Computed values

Within r²SCAN+D3(BJ), rhombohedral GaSeTeTl [No. 160] is found to have a B_0 of 25 GPa. tetragonal uranium copper phosphide (UCuP2) [No. 129] was studied in SevenNet-0 (machine-learned potential), where its B_0 equals 101 GPa. Within MACE-MPA-0 (machine-learned potential), alpha-NbO2 is found to have a B_0 of 210 GPa. Experiment gives NbO2 (I41/a) a bulk modulus of 236 GPa (distorted rutile (alpha), single crystal, ultrasonic measurements). hexagonal Sc-Ir-Cd compound Sc3Ir2Cd3 [No. 189] was studied in PBEsol, where its B_0 equals 109 GPa. Within PBEsol, rhombohedral Co-Ag-Sn compound CoAgSn6 [No. 148] is found to have a B_0 of 66 GPa. Within PET-OMat-S (machine-learned potential), NbRu5Ge4 [P4/mmm] is found to have a B_0 of 209 GPa. Within r2SCAN, trigonal cesium indium cadmium chloride (CsInCdCl6) [No. 149] (same cell size and shape as CsGaCdCl6) is found to have a B_0 of 24 GPa. trigonal Ti-Ru-Ir-Al compound Ti3Ru4Ir2Al3 [No. 164] was studied in MACE-MPA-0 (machine-learned potential), where its B_0 equals 238 GPa. monoclinic Fe-Co-Mn-Ni compound FeCoMnNi [No. 10] was studied in SevenNet-l3i5 (machine-learned potential) (remark: not the ground state), where its B_0 equals 170 GPa. Within PBEsol, Hf2MoPb [P4/mmm] is found to have a B_0 of 128 GPa. Within PET-OMat-S (machine-learned potential), orthorhombic Ta-W-Ir-Ni compound TaWIrNi5 [No. 38] is found to have a B_0 of 248 GPa. Within SevenNet-0 (machine-learned potential), NaFeHfTe4 [Cm] is found to have a B_0 of 26 GPa.